r2SCAN predicts that a (1 1 1) slab of GdIr [Cmcm, No. 63] has a work function of 3.85 eV.
r²SCAN+rVV10 predicts that PdSSe [P2<sub>1</sub>2<sub>1</sub>2<sub>1</sub>, No. 19] has a cell volume per atom of 20.6 Å³ per atom.
r2SCAN gives B<sub>4</sub>Ga<sub>3</sub>GdO<sub>12</sub> [R32, No. 155] (remark: the magnetic order is undecided) a magnetic moment of 0.35 μB per atom.
r2SCAN predicts that Ga<sub>5</sub>Mn<sub>2</sub>Ti [I4/mmm, No. 139] has a G-modulus of 73 GPa and a Young's modulus (Y) of 175 GPa.
Eliashberg theory (on r²SCAN's linear response, with PBEsol's spin-orbit correction) predicts that CuPtTe<sub>4</sub> [P2/m, No. 10] has a Sommerfeld constant from r2SCAN with any spin-orbit coupling correction included of 11.36 mJ/(mol K²), an anisotropic Eliashberg Tc with the r2SCAN functional (incl. SOC correction, if any) of 3.8 K, an electron-phonon coupling strength from r²SCAN with any correction for spin-orbit interaction of 0.77, a r2SCAN-based isotropic Migdal–Eliashberg critical temperature corrected for spin-orbit interaction where applicable of 2.9 K, a relative spread of the superconducting gap over the Fermi surface (r2SCAN, with any SOC correction) of 94 % and an intrinsic London penetration depth from r²SCAN, with any correction for spin-orbit coupling of 69 nm.
r²SCAN+rVV10 predicts that rock-salt PbSe [Fm-3m, No. 225] has a cell volume per atom of 28.9 Å³ per atom. Experiment gives it a volume of 28.71 Å³/atom (diffraction).
r²SCAN+rVV10 gives S<sub>2</sub>Sb<sub>4</sub>Se<sub>5</sub>Sn [P-3m1, No. 164] an enthalpy of formation of -0.30 eV atom⁻¹.
r2SCAN gives the (10-10) surface of V2ReC [P63/mmc] a γ<sub>surf</sub> of 2.44 J m⁻².